DFT results

Li2AgF3 (P-3m1) (at 4.5 GPa) was studied in HSE06, where its volume per atom equals 9.6 Å3/atom.

Experiment gives unstrained ZrN (Fm-3m) a Young's modulus of 340 GPa (sound velocity). Experiment gives unstrained ZrN (cubic rocksalt, Fm-3m) a shear modulus of 157 GPa. Within r2SCAN, zirconium nitride (ZrN) (P-62m) (on the lattice of ZrO) is found to have a DOS near EF (about ±0.2 eV) of 0.477 states/eV per atom, an arithmetic mean of the Voigt and Reuss shear moduli of 95.06 GPa, a Young's modulus (Voigt–Reuss–Hill average) of 250.8 GPa, a C11 of 324.6 GPa, a C12 of 215.1 GPa and a C13 of 130.3 GPa.

Within PET-MAD-S 1.6 (machine-learned potential), Cd5BeS3Se3 (P3m1) is found to have an incompressibility of 57 GPa.

Pd3Sn4 (C2/m) was studied in SevenNet-0 (machine-learned potential), where its formation energy equals -0.48 eV per atom.

Within r2SCAN, Sc2HfZr3Zn6 (I4mm) (+1% biaxial strain in the (001) plane) is found to have a volume per atom of 18.3 Å3/atom.

NaNCO (Cmcm) was studied in r2SCAN+rVV10, where its density ρ equals 1.959 g/cm3, its avg. NN distance rNN equals 1.513 Å, its lattice parameter along the a axis equals 3.385 Å, its b-axis length equals 10.66 Å, its c equals 6.108 Å and its avg. NN distance at the Na site (2 neighbors) equals 2.441 Å.

Within HISS, Ta3VCo2 (Fmm2) is found to have a calculated bandgap of 0.00 eV.

Ni5Si (Pmmn) (spins ferromagnetic) was studied in HSE06, where its DOS near EF (about ±0.4 eV) equals 0.278 states/eV per atom, its spin polarization near the Fermi level equals -26.73 % and its max. atomic spin moment ms equals 0.793 Bohr magnetons.

Within PBEsol, K4ThO4 (C2/m) is found to have an arithmetic mean of the Voigt and Reuss shear moduli of 16.87 GPa, a Young's modulus (Voigt–Reuss–Hill average) of 42.70 GPa, a polycrystalline Poisson's ratio ν (Hill average) of 0.266, a longitudinal acoustic velocity (polycrystalline average) of 3.611 km/s and a transverse acoustic velocity vT in polycrystalline form of 2.040 km/s.

Within PBEsol, Au9ZnGa2 (P4/mmm) is found to have a k (193 nm) of 1.783.

Zr2WTi2C5 (R-3m) (R-3m order with 25% unlike pairs) was studied in PET-MAD-S 1.6 (machine-learned potential), where its C44 equals 184.0 GPa, its maximum phonon frequency at Γ (simulation cell) equals 707.9 cm-1, its energy per atom referenced to the R-3m-ordered phase with 0% unlike pairs equals 4.681 meV/atom, its polycrystalline Poisson's ratio ν (Hill average) equals 0.220, its longitudinal acoustic velocity (polycrystalline average) equals 7.771 km/s and its transverse acoustic velocity vT in polycrystalline form equals 4.658 km/s.

C26H8F4N4S2 (P21/c) (at 1.5 GPa) was studied in LDA (remark: doubtful: the gap is so narrow that the bands may be inverted), where its me* equals 1.77 m0.

Ca2PtO4 (Cmmm) (at 3 GPa) was studied in r2SCAN (remark: doubtful), where its hole conductivity effective mass (directional harmonic mean) equals 1.711 m0.

TaNbCo4Mo2 (P-4m2) (+1.5% biaxial strain in the (001) plane, other dimensions held) was studied in PBEsol, where its DOS near EF (about ±0.2 eV) equals 1.360 states/eV per atom, its strain energy equals 7.885 meV/atom and its average of the two in-plane principal stresses (tension taken as positive) equals 7.130 GPa.

Within r2SCAN+rVV10, MoSeTe (P3m1) is found to have a density ρ of 7.276 g/cm3, an avg. NN distance rNN of 2.606 Å, a lattice parameter along the a axis of 3.404 Å, a c of 6.878 Å and an avg. NN distance at the Mo site (6 neighbors) of 2.642 Å.

NbZrInC (P-3m1) was studied in r2SCAN+SOC, where its volume per atom equals 17.1 Å3/atom.

Within HSE06+D3(BJ), C2F6Hg2O6S2 (P-1) (remark: doubtful) is found to have a hole conductivity effective mass (directional harmonic mean) of 5.205 m0.

Within PBEsol, CaRhCl6 (R-3) is found to have a DOS near EF (about ±0.2 eV) of 0.745 states/eV per atom.

ZnHg2SSe2 (P3m1) was studied in LDA, where its DOS near EF (about ±0.2 eV) equals 0.420 states/eV per atom.

Within r2SCAN+D3(BJ), zirconium trisulfide (ZrS3) (P2_1/m) (-1.5% uniaxial strain along [001]) is found to have a me* of 0.85 m0.

K2Fe2AlGaH12 (C2) (+1.5% biaxial strain in the (001) plane) was studied in r2SCANh, where its calculated bandgap equals 2.85 eV.

Within PET-OMat-S (machine-learned potential), Mn2Fe4PtNi5 (Pmm2) (remark: without LO-TO splitting) is found to have an ω_max(Γ) of 272 cm-1.

C6H8O4 (P1) was studied in HSE06+D3, where its calculated minimum direct energy gap equals 4.935 eV.

Within B3LYP, Ga4Al2As3Sb3 (P3m1) is found to have a calculated bandgap of 0.66 eV.